{"formula": "Ta3MnS6", "sg": "No. 193", "xc": "DFT-LDA", "formation enthalpy [eV/atom]": -1.26}
{"formula": "fluorite-type SnO2", "sg": "No. 225", "xc": "PET-OMat-S (machine-learned potential)", "lowest ω_opt(Γ) (< 0 if imaginary) [cm-1]": 284.2}
{"formula": "AgInBr2", "sg": "No. 164", "case": "+1.5% isotropic strain within the (0001) plane", "xc": "DFT (PBE)", "lattice parameter a [angstrom]": 4.386, "unit cell dimension c [angstrom]": 7.375, "crystal density [g/cm^3]": 5.168, "average distance from each atom to its closest neighbor [angstrom]": 3.049, "shortest center-to-vertex distance in the Br coordination polyhedron [angstrom]": 2.955, "longest Br bond length in the first coordination shell [angstrom]": 2.955}
{"formula": "Fe5B2Si", "sg": "I4/mcm", "xc": "LAK", "magnetic moment [Bohr magnetons per atom]": 1.48, "observed": "saturation moment per atom 1.133 μB (tetragonal Cr5B3 type, ceramic, 5 K, SQUID magnetometry)"}
{"formula": "Bi2O2Se", "sg": "R-3m", "xc": "PBE+D3", "remark": "without LO-TO splitting", "highest optical phonon frequency at Γ [cm-1]": 317}
{"formula": "TiO2", "sg": "Fm-3m", "case": "on the lattice of ZrO2", "xc": "DFT (PBE)", "average distance from each atom to its closest neighbor [angstrom]": 2.215, "⟨d⟩ from the Ti site to its 8 NNs [angstrom]": 2.215}
{"formula": "wurtzite ZnS", "sg": "No. 186", "case": "under uniaxial strain of -0.5% in the [0001] direction", "xc": "DFT (PBEsol)", "volume [Å³ per atom]": 19.1, "observed": "unstrained ZnS (P63mc): volume 19.81 Å³/atom (diffraction)"}
{"formula": "BaSnTi2O6", "sg": "P4/mmm", "xc": "SevenNet-l3i5 (machine-learned potential)", "volume [Å³ per atom]": 12.8}
{"formula": "Zn5S2Se2Te", "sg": "No. 119", "case": "under uniaxial strain of +3% in the [001] direction, other dimensions fixed", "xc": "DFT-LDA", "E_strained − E_unstrained [meV per atom]": 5.723, "σ_uniaxial (tensile > 0) [GPa]": 2.796}
{"formula": "Sr2TiRuO6", "sg": "I4/m", "xc": "r2SCAN meta-GGA", "electronic density of states near the Fermi level (within about 0.2 eV) [states/eV per atom]": 0.595}
{"formula": "NaLi3H4", "sg": "Pmmm", "xc": "GW (G₀W₀@PBE)", "computed E_g (direct) [eV]": 5.496}
{"formula": "Mn5FeSn2", "sg": "Amm2", "case": "-2.4% biaxial strain in the (010) plane", "xc": "DFT-LDA", "computed electronic band gap [eV]": 0.00}